Computed values

Compound, Symmetry, System, Functional, Remark, Result, experiment
AlPb2NbO6, I4mm, "ordering with Amm2 symmetry, 100% of pairs unlike", rev-vdW-DF2, doubtful: it includes the strain energy of another functional's geometry, enthalpy of formation -2.35 eV/atom, -
PbRu2SnO6, P4/mmm, -, rVV10, doubtful, density of states at the Fermi energy 0.419 states/eV per atom; largest local spin magnetic moment μ_spin 1.196 μ_B, -
ordered Ge0.75Si0.25, R-3m, applied [11-20]–[1-100] shear of +1.5%, DFT (PBE), -, average nearest-neighbor distance 2.431 Å; smallest first-neighbour distance of germanium 2.439 Å; distance from germanium to the furthest atom in its first coordination sphere 2.492 Å, -
BaPbTiSnO6, P42/mmc, uniaxial strain ∥ [001]: -0.8%, DFT (PBE), -, calculated band gap 2.70 eV, -
ordered AlP0.25Sb0.75, Pmm2, -, DFT (PBEsol), -, enthalpy of formation -0.19 eV/atom, -
θ-aluminum(III) oxide, -, at p = 10 GPa, PET-OMAD-S+D3(BJ) (machine-learned potential), -, volume 8.8 A^3/atom, Al2O3 (C2/m) at ambient pressure: volume 9.37 Å³/atom (diffraction)
CuAu-I ordered In0.5Ga0.5As, -, "uniaxially strained by +3% along [110], zero transverse strain", DFT (PBE), without LO-TO splitting, highest optical phonon frequency at Γ 224 cm⁻¹, -
ScVAs3I3, Pm, ε_biax = -2.4% in the (001) plane, PBE+D3(BJ), -, lattice constant a 5.472 Å; b-axis length 3.642 Å; unit-cell edge length c 11.11 Å; density ρ 5.409 g/cm^3; average nearest-neighbor distance 2.621 Å; smallest first-neighbour distance of vanadium 2.576 Å, -
W4Se7Te, P3m1, -3.6% biaxial strain in the (0001) plane, PET-MAD-S 1.6+D3(BJ) (machine-learned potential), -, strain energy per atom 39.15 meV/atom; mean in-plane stress (negative in compression) -8.490 GPa, -
SnSi5Ge6, P3m1, "+3% biaxial strain in the (0001) plane, other dimensions held", r2SCAN meta-GGA, -, average nearest-neighbor distance 2.454 Å; smallest first-neighbour distance of tin 2.582 Å; distance from tin to the furthest atom in its first coordination sphere 2.667 Å, -
WMo2, P-3m1, ε_biax = +0.5% in the (0001) plane, EAM (force field), -, volume 15.9 A^3/atom, -
LaAu, Cmcm, at p = 1 GPa, DFT (PBEsol), -, lattice constant a 3.917 Å; b-axis length 11.31 Å; unit-cell edge length c 4.735 Å; density ρ 10.63 g/cm^3; average nearest-neighbor distance 3.093 Å; smallest first-neighbour distance of gold 3.059 Å, "LaAu (Cmcm): a = 3.95, b = 11.2, c = 4.78 Å (on the paper's own axes)"
Hf2Zr3NbN6, P3m1, -, PET-OMAD-S (machine-learned potential), -, elastic modulus C44 134.5 GPa; ν_VRH 0.254; longitudinal acoustic velocity (polycrystalline average) 6.668 km/s; isotropic aggregate V_S 3.829 km/s; Debye temperature derived from elastic moduli 563.2 K, -
RbCaI3, Pnma, -, PET-OMAD-S (machine-learned potential), -, volume 40.2 A^3/atom, -
B2Te3, R-3c, -, rev-vdW-DF2, -, minimum optical phonon frequency ω_min at the Γ point (imaginary modes negative) 27.01 cm⁻¹, -
C2Si3, Imm2, -, DFT (PBEsol), -, volume 11.8 A^3/atom, -